With MACE-MPA-0 (machine-learned potential), we obtain for NaLi3PtO4 in P1 (Cm order with 54% unlike pairs) a volume of 12 Å³/atom. When PuCo2 (Fd-3m) is measured, the volume is 14.55 Å³/atom (diffraction). With DFT (PBEsol), we obtain for PuCo2 in Fd-3m (remark: doubtful) a volume of 14 Å³/atom. With DFT (PBEsol), we obtain for Zr3Nb2Pt in Cmmm a formation energy of -0.3 eV/atom. With HSE12, we obtain for TiTaNiGe5 in P4/mmm a density of states within about 0.2 eV of the Fermi level of 0.366 states/eV per atom. Measurements on TaNi3 (Pmmn) find a = 4.24, b = 5.1, c = 4.52 Å (diffraction, on the paper's own axes). With r2SCAN meta-GGA, we obtain for TaNi3 in Pmmn (-1% uniaxial strain along [100]) a lattice constant a of 4.169 Å, a lattice constant b of 5.073 Å, a lattice constant c of 4.526 Å, a density of 12.39 g/cm³, a mean distance to the nearest neighbour of 2.510 Å and a shortest distance from Ni to its first shell of neighbours of 2.499 Å. With r2SCAN meta-GGA, we obtain for Sc6PSb5 in C2/m (on the lattice of Sc6PAs5) a density of states within about 0.4 eV of the Fermi level of 0.179 states/eV per atom. With r2SCAN meta-GGA, we obtain for CdZnTe2 in Amm2 a volume of 28 Å³/atom. Calculations on CdZr2Mo in P4/mmm with HSE06 hybrid DFT (remark: doubtful: it includes the strain energy of another functional's geometry) yield a formation energy of -0.1 eV/atom.